Simulation summary

In the lab, AlNaSiO4 (P32) shows a volume of 13.44 Å³/atom (300 K, diffraction). Within WC, AlNaSiO4 [I-4] is found to have a volume of 14 Å^3/atom. Within r2SCAN+D4, antifluorite dimagnesium carbide (+2.25% biaxial strain in the (110) plane) is found to have a volume of 14 Å^3/atom. Within hybrid DFT (HSE06), InZnAgMn [P4mm] (-2.25% uniaxial strain along [110]) (remark: doubtful: it relaxed to a cell whose proportions differ from the given one's by over 8%) is found to have a volume of 18 Å^3/atom. BiTlF4 [P4/mmm] was studied in DFT (LDA), where its volume equals 17 Å^3/atom. Within MACE-MPA-0 (machine-learned potential), Ag3CuNi [Cm] (at 8 GPa) is found to have a volume of 14 Å^3/atom. ordered WReS3.5Se0.5 [P3m1] was studied in rVV10, where its volume equals 19 Å^3/atom. Within PET-OMat-S (machine-learned potential), WIr2Cu [I4/mmm] is found to have a volume of 14 Å^3/atom. Experimentally, ZnAs (Pbca) at ambient pressure has a volume of 19.46 Å³/atom (100 K, diffraction). orthorhombic zinc monoarsenide (at 12 GPa) was studied in DFT (r2SCAN), where its volume equals 17 Å^3/atom. ordered Sc0.5Ga0.5N [P3m1] (-3% uniaxial strain along [1-100]) was studied in DFT (PBEsol), where its volume equals 13 Å^3/atom. SnHg4Se5 [I4/mmm] was studied in DFT (PBEsol), where its volume equals 23 Å^3/atom. ordered In0.25Al0.75Sb [I4/mmm] was studied in DFT (PBEsol), where its volume equals 24 Å^3/atom. Within DFT (PBEsol), Zr4Pt2CN [P-3m1] is found to have a volume of 16 Å^3/atom. AuV [Pmma] was studied in DFT (PBEsol), where its volume equals 15 Å^3/atom. TiPt2S2Se4 [Cm] was studied in rVV10, where its volume equals 21 Å^3/atom. Within DFT (PBEsol), AlPtCaLa [R3m] is found to have a volume of 29 Å^3/atom. Within mBEEF, SnTi2N [R-3m] is found to have a volume of 14 Å^3/atom. Within rVV10, TiMoS3Te [P3m1] (at 4 GPa) is found to have a volume of 19 Å^3/atom. Within HSE06+D3, hafnium trisulfide [P2_1/m] (+3% uniaxial strain along [100]) is found to have a volume of 21 Å^3/atom. LaAuInGe2 [I-4m2] was studied in MACE-MPA-0 (machine-learned potential), where its volume equals 23 Å^3/atom. Within hybrid DFT (HSE06), Pt2ScYMg [I-4m2] (+1% biaxial strain in the (001) plane) is found to have a volume of 21 Å^3/atom. When AgNO3 (Pbca) is measured, the volume is 12.97 Å³/atom (diffraction). silver(I) nitrate [R-3c] was studied in DFT (PBEsol), where its volume equals 13 Å^3/atom. Within DFT (r2SCAN), RbKBr2F2 [Cmcm] is found to have a volume of 25 Å^3/atom. ordered YFe2Si1.5Ge0.5 [Amm2] (+1.2% biaxial strain in the (001) plane) was studied in DFT (PBEsol), where its volume equals 15 Å^3/atom. Within MACE-MPA-0 (machine-learned potential), W3RuCN3 [Amm2] is found to have a volume of 10 Å^3/atom. Ge7S2Se2Te3 [C2/m] was studied in hybrid DFT (HSE06), where its volume equals 24 Å^3/atom. Within PET-OMAD-S (machine-learned potential), Cu4AlGaS6 [Cm] (-1.2% biaxial strain in the (001) plane) is found to have a volume of 18 Å^3/atom. Within DFT (r2SCAN), Al5AsSb4 [I-4] (at 0.5 GPa) is found to have a volume of 28 Å^3/atom. Al2GaN3 [Imm2] was studied in DFT (LDA), where its volume equals 11 Å^3/atom. Within r2SCAN+D3(BJ)-ATM, MgGeBi2 [I-42d] is found to have a volume of 34 Å^3/atom. Within SevenNet-l3i5 (machine-learned potential), Cu2SiS3 [Cmc2_1] is found to have a volume of 18 Å^3/atom. TaHfF6 [Fm-3m] was studied in DFT (r2SCAN) (remark: doubtful: a missing or small moment may come from starting with too little spin, or none), where its volume equals 18 Å^3/atom. Within DFT (PBEsol), Y3SbBi2 [P-3m1] is found to have a volume of 30 Å^3/atom.